First-principles data

According to revTPSS, C16 RhZr2 has a heat of formation of -0.54 eV/atom.
At the GGA-PBE level, tetragonal CdCuS2 (P-4m2) shows a heat of formation of -0.35 eV/atom.
At the rVV10 level, cubic SnZrSrBaO6 (F-43m) shows a heat of formation of -2.96 eV/atom.
At the PET-OMat-S (machine-learned potential) level, trigonal HgCdSnSe3 (P3m1) shows a heat of formation of -0.34 eV/atom.
According to GGA-PBEsol, ZnS (P63mc) (started as P63mc (form 1)) has a heat of formation of -0.81 eV/atom. Experimentally, ZnS (F-43m) has a formation enthalpy of -206.1 kJ/mol.
At the r²SCAN level, GaAlPSb (P3m1) (remark: doubtful: it includes the strain energy of another functional's geometry) shows a heat of formation of -0.30 eV/atom.
At the MACE-MPA-0 (machine-learned potential) level, TaNb3CO3 (R3m) shows a heat of formation of -1.42 eV/atom.
At the BLYP level, Co3Ni3Cd2N2 (P4mm) (remark: doubtful: it includes the strain energy of another functional's geometry) shows a heat of formation of 0.02 eV/atom.
According to r²SCAN+rVV10, monoclinic Pb4SSeTe2 (C2) (remark: doubtful: it includes the strain energy of another functional's geometry) has a heat of formation of -0.56 eV/atom.
According to GGA-PBEsol, trigonal Ga2PCl (P3m1) (remark: doubtful: it includes the strain energy of another functional's geometry) has a heat of formation of -0.22 eV/atom.
At the PBE+D3(BJ) level, trigonal Mo4Se5Te3 (P3m1) shows a heat of formation of -0.51 eV/atom.
At the GGA-PBEsol level, tetragonal ZnCuFeMo (P4mm) shows a heat of formation of 0.14 eV/atom.
At the GGA-PBE level, tetragonal GaIn2Sb3 (I-4m2) shows a heat of formation of -0.12 eV/atom.
According to MACE-MPA-0 (machine-learned potential), hexagonal Ru6GeSi2 (P-62m) has a heat of formation of -0.16 eV/atom.
At the GGA-PBEsol level, trigonal Ti2TaC3 (P-3m1) shows a heat of formation of -0.88 eV/atom.
At the GGA-PBEsol level, orthorhombic perovskite FeTiO3 shows a heat of formation of -2.20 eV/atom. Measurements on FeTiO3 (R-3) find a formation enthalpy of -1235.5 kJ/mol (298 K).
According to r²SCAN, PtNi4Si10 (Immm) has a heat of formation of -0.35 eV/atom.
According to SCAN, LuAuSn (F-43m) has a heat of formation of -1.06 eV/atom.
According to GGA-PBEsol, SrMgCuSb2 (P3m1) has a heat of formation of -0.46 eV/atom.
At the LDA level, Pb2SSe (R-3m) (remark: doubtful: it includes the strain energy of another functional's geometry) shows a heat of formation of -0.65 eV/atom.
According to MACE-MPA-0 (machine-learned potential), AlTa2C MAX phase has a heat of formation of -0.57 eV/atom.
At the vdW-DF2 level, tetragonal CuAuSb (P4/nmm) (remark: doubtful: it includes the strain energy of another functional's geometry) shows a heat of formation of 0.37 eV/atom.
At the PET-OMat-S (machine-learned potential) level, rock-salt TiN (Fm-3m) shows a heat of formation of -1.78 eV/atom. Experimentally, it has a formation enthalpy of -80.5 kcal/mol (face-centred cubic).
At the PET-OMat-S+D3(BJ) (machine-learned potential) level, Cd4SSeTe2 (Pm) shows a heat of formation of -0.46 eV/atom.
According to MACE-MPA-0 (machine-learned potential), tetragonal In2Zr3Ca3C2 (P-4m2) has a heat of formation of -0.27 eV/atom.
According to MACE-MPA-0 (machine-learned potential), orthorhombic Al3PAsSb (Imm2) has a heat of formation of -0.38 eV/atom.
According to PET-OMat-S (machine-learned potential), Ga5B2N7 (R3m) has a heat of formation of -0.42 eV/atom.
According to GGA-PBE, hexagonal InNbScC (P6_3mc) has a heat of formation of -0.59 eV/atom.
At the PET-OMat-S (machine-learned potential) level, tetragonal MgGeSi2P4 (I-4) shows a heat of formation of -0.16 eV/atom.
According to PET-OMat-S (machine-learned potential), rhombohedral Ru4Ge3Pb (R3) has a heat of formation of 0.02 eV/atom.
At the PET-OMat-S (machine-learned potential) level, cubic SnNiCuIn (F-43m) shows a heat of formation of 0.32 eV/atom.
At the GGA-PBE level, tetragonal Cu3F2Br4 (I4/mmm) shows a heat of formation of -0.71 eV/atom.